compound & space group & system & experimental value & theory & result \\
\hline
RuPd2NiGe2 & P-4m2, tetragonal & +1% biaxial strain in the (001) plane, other dimensions held & - & r²SCAN & DOS near EF (about ±0.2 eV) 0.706 states/eV per atom; E_strained − E_unstrained 2.844 meV/atom; mean in-plane normal stress in the tension-positive convention 3.147 GPa \\
KYCu2O4 & Amm2, orthorhombic & - & - & GGA-PBEsol & atomic volume 13.2 Å³/atom \\
hexagonal yttrium orthoaluminate & - & - & volume 12.34 Å³/atom (diffraction) & LDA & atomic volume 11.4 Å³/atom \\
Pb4SnSeTe4 & P4mm, tetragonal & - & - & rev-vdW-DF2 & atomic volume 30.8 Å³/atom \\